DFT results

AlAs3In3N (P3m1) (+2.4% biaxial strain in the (0001) plane) was studied in r2SCAN+SOC, where its energy relative to the unstrained cell equals 11.37 meV/atom and its mean in-plane stress, positive in tension equals 3.067 GPa. LuMoN3 (Ama2) was studied in rSCAN, where its hole mass (harmonic mean over directions) equals 0.775 m_e. ordered Ba0.5Sr0.5SbO3 (Cm) was studied in MS1, where its energy of formation equals -2.12 eV/atom. GaLu3O (Pm-3m) was studied in PBEsol, where its volume equals 18.5 Å³/atom. Within PBEsol, CrNi3Pt4 (I4/mmm) (-3.6% uniaxial strain along [001]) is found to have a calculated band gap of 0.00 eV. Within MACE-MPA-0 (machine-learned potential), Cd2SnGeP3As (Cm) is found to have an energy relative to the P1 order of 18.96 meV/atom. Ge4IrPd2 (P-1) (-2% uniaxial strain along [001]) was studied in LDA, where its density of states within about 0.2 eV of the Fermi level equals 0.330 states/eV per atom. Within HSE06, CoPdAu2In (P3m1) (-2% uniaxial strain along [0001]) is found to have a net moment of 0.00 μB/atom. Cl6CsIrZn (P312) was studied in PBEsol, where its elastic constant C33 equals 27.24 GPa, its elastic constant C44 equals 6.77 GPa, its Poisson's ratio (Hill average) equals 0.315, its longitudinal speed of sound in a polycrystal equals 2.954 km/s, its transverse speed of sound in a polycrystal equals 1.537 km/s and its elastic Debye temperature equals 166.7 K. CoO (P42/mmc) was studied in r²SCAN (remark: doubtful), where its net moment equals 0.15 μB/atom. ordered K0.5Na0.5TaO3 (Amm2) (at 7.5 GPa) was studied in HSE06@PBE, where its calculated smallest direct gap equals 4.292 eV. Within LDA, As2W (C2/m) (+0.8% biaxial strain in the (001) plane) is found to have a density of states within about 0.2 eV of the Fermi level of 0.420 states/eV per atom. ordered K0.5Na0.5Sr0.5Ca0.5Br3 (R3) was studied in HSE06, where its volume equals 35.5 Å³/atom. Mn2Ni4PdPt (Pmmm) (+0.75% biaxial strain in the (001) plane) was studied in r²SCAN, where its net moment equals 1.38 μB/atom. BN (Fmm2) (+3% shear strain between [100] and [010]) was studied in TASK, where its mean electron mass equals 0.46 m_e. AlNiPd6 (P4/mmm) was studied in optPBE-vdW, where its density of states within about 0.2 eV of the Fermi level equals 1.528 states/eV per atom. C27H20OS2 (P-1) was studied in r²SCAN, where its calculated band gap equals 1.97 eV. Within PBEsol, CsH6Ta (R-3) is found to have a calculated band gap of 1.14 eV. Al2Co3Ir2Pt (Pmmm) (+1% biaxial strain in the (001) plane) was studied in PBEsol, where its volume equals 12.7 Å³/atom. Within PET-OMat-S (machine-learned potential), Al7Ir4NiRh2 (C2/m) is found to have a volume of 13.5 Å³/atom. C4H4O2 (P21) was studied in r2SCAN+D3(BJ), where its volume equals 9.8 Å³/atom. In experiments on it, the volume is 10.63 Å³/atom (190 K, diffraction). AtBr2I (Cmc21) (at 2 GPa) was studied in PET-MAD-S 1.6+D3(BJ) (machine-learned potential), where its volume equals 34.6 Å³/atom. Mg2Co3Ga (R-3m) was studied in PBEsol, where its elastic constant C13 equals 69.85 GPa, its elastic constant C33 equals 212.6 GPa, its elastic constant C44 equals 61.59 GPa, its largest spin moment on one atom equals 1.278 μB, its Poisson's ratio (Hill average) equals 0.284 and its longitudinal speed of sound in a polycrystal equals 5.864 km/s. SrBaZr2O6 (P4/mmm) was studied in r²SCAN, where its energy of formation equals -3.62 eV/atom. ordered Hf0.5Zr0.5Si (P4/mmm) (+3% uniaxial strain along [100]) was studied in SevenNet-l3i5 (machine-learned potential) (remark: without LO-TO splitting), where its top optical phonon equals 374 cm-1. Within Stillinger-Weber (force field), Cd7STe6 (R3m) is found to have a shear modulus (Hill average) of 21.66 GPa, a Young's modulus (Hill average) of 55.99 GPa, an elastic constant C11 of 76.01 GPa, an elastic constant C12 of 30.83 GPa, an elastic constant C13 of 27.90 GPa and an elastic constant C33 of 79.34 GPa. Within r²SCAN, Co3Cu2Ni (P4mm) (+0.5% biaxial strain in the (001) plane) is found to have a volume of 11.1 Å³/atom. Hf2LaMg3 (P4/mmm) was studied in WC (remark: doubtful), where its density of states within about 0.2 eV of the Fermi level equals 1.064 states/eV per atom. Within r2SCAN+rVV10, SnHfSSe3 (Pm) (on the lattice of SnTiSSe3) is found to have a bulk modulus of 47 GPa. Within HSE06, MgO (P3m1) (on the lattice of ZnO) is found to have a calculated smallest direct gap of 5.264 eV and a median energy of the optical transitions of 11.30 eV. Experiment gives unstrained MgO (rocksalt, Fm-3m) a band gap of 7.5 eV (direct). Zn6S3Se2Te (R3m) (+4.5% shear strain between [0001] and [1-100]) was studied in HSE06, where its calculated smallest direct gap equals 1.243 eV, its energy relative to the unstrained cell equals 3.620 meV/atom and its shear stress equals 1.142 GPa. C6H22Br4N2Sn (P-1) (at 1 GPa) was studied in vdW-DF-cx, where its mean electron mass equals 1.15 m_e.